DFT results

| crystal | symmetry | system | functional | volume per atom [Å³/atom] | observed |
|---|---|---|---|---|---|
| alpha-GaAsO4 | P3121, no. 152 | -3% biaxial strain parallel to (11-20) | PBE | 14.2 | unstrained GaAsO4 (P3121): volume = 13.61 Å³/atom (173 K, diffraction) |
| In | Pm-3m, no. 221 | - | r²SCAN | 28.3 | In (I4/mmm): volume = 26.14 Å³/atom (diffraction) |
| Mg3PSb | P3m1, no. 156 | under 6 GPa | PET-MAD-S 1.6+D3(BJ) (machine-learned potential) | 20.2 | - |
| Ni3ZnO4 | Pm-3n | - | PBE | 9.6 | - |
| CsCl-type CsI | Pm-3m | - | SevenNet-l3i5 (machine-learned potential) | 51.0 | volume = 47.62 Å³/atom (diffraction) |
| CrNiSe2 | P-3m1, no. 164 | under 7.5 GPa | PBEsol | 14.6 | - |
| HfW2VN2 | P4mm | - | SevenNet-0 (machine-learned potential) | 12.2 | - |
| Mg2ZnO3 | P-3m1, no. 164 | uniaxially strained by -3.6% along [0001] | SevenNet-l3i5+D3(BJ) (machine-learned potential) | 9.3 | - |
| Sr2TiSnO6 | I4/m | - | SevenNet-l3i5+D3(BJ) (machine-learned potential) | 12.7 | - |
| LaHO2 | P21/m | - | PBEsol | 13.0 | - |
| Cd6S3Se2Te | P3m1, no. 156 | - | PBE | 29.0 | - |
| Hg2Cd2S3Se | P3m1 | - | SevenNet-0 (machine-learned potential) | 27.6 | - |
| AgCoVO4 | Pnma, no. 62 | - | PBE+U | 12.4 | - |
| Li2ZnSnH8 | P-1, no. 2 | under 5 GPa | PBEsol | 8.4 | - |
| GeSnO4 | F-43m | - | PET-OMat-S (machine-learned potential) | 25.1 | - |
| K2TiWO6 | R3m | - | PET-OMAD-S (machine-learned potential) | 12.1 | - |
| InBAl2P4 | Pm, no. 6 | - | LDA | 18.7 | - |
| HfZr3CN3 | Amm2, no. 38 | uniaxially strained by -1.2% along [001] | r²SCAN | 12.1 | - |
| InGaAs2 | Cm, no. 8 | Cm configuration, 44% heteroatomic pairs | PBE | 26.7 | - |
| HfZrTi2Si4 | Pm, no. 6 | -1% biaxial strain parallel to (001) | PBE | 16.1 | - |
| TaNb3C4 | P-6m2, no. 187 | +1.6% biaxial strain parallel to (0001) | CHGNet 0.3.0 (machine-learned potential) | 13.7 | - |
| HfPtS2Se2 | P2/m | - | PBE+D3(BJ) | 21.4 | - |
| HfZrTi2Si8 | Cm, no. 8 | +1.6% biaxial strain parallel to (001) | PBE | 15.8 | - |
| BaCaZr2O6 | Imm2, no. 44 | - | PBEsol | 13.8 | - |